Simulation summary

trigonal MoW2O9 in P-3m1 by PBE (remark: doubtful: it includes the strain energy of another functional's geometry) => ΔHf -2.02 eV/atom
hexagonal nickel(II) telluride(11-20) surface, thickness t = 4.0 Å by PBEsol (remark: doubtful) => electronic density of states near the Fermi level (within about 0.4 eV) 1.050 states/eV per atom
monoclinic ordered Ta0.5Nb0.5C in Pm by MACE-MPA-0 (machine-learned potential) => volume per atom 12.3 Å3/atom
rhombohedral ordered InTe0.5Se0.5 in R3m, 2D sheet, 2 monolayers by revPBE+D3 => direction-averaged hole mass mh (harmonic mean) 1.509 m0
Ru2Co3Si5 in P4/mmm, (110) surface, 8.1 Å film by PBE => workfunction 4.65 eV
rhombohedral ordered Ga0.2Al0.8As in R3m, S(As) (site 2 of 5), 1/15 substitution by LDA (remark: doubtful: it includes the strain energy of another functional's geometry) => substitution energy 0.02 eV
Rh in Fm-3m, (111) surface, 10.9 Å film by vdW-DF-C09 => workfunction 5.22 eV; vs measured: work function 5.46 eV (single crystal, (111) face, recommended value from a review of measurements)
MgY2Te4 in P-6m2, neutral Y-on-Mg antisite, 28-atom cell by PBE => average outward displacement of the defect's nearest neighbors 0.101 angstrom, largest displacement of a host atom 0.218 angstrom
monoclinic Y3ScHfZrO10 in Cm by PBE => ΔHf -3.56 eV/atom
tetragonal ordered Sn0.5Ge0.5 in I-4m2 by GFN1-xTB (tight binding) => mixing energy relative to Sn and Ge in the I41/amd structure -230.9 meV atom⁻¹
monoclinic ordered In0.4Ga0.6P in Cm by PBE => volume per atom 22.9 Å3/atom
trigonal CoPdNi in P3m1 by PBEsol => unit-cell parameter a 2.591 angstrom, lattice parameter c 6.202 angstrom, theoretical density 10.32 g/cm3, average nearest-neighbour interatomic distance 2.470 angstrom, separation of the closest pair of atoms 2.410 angstrom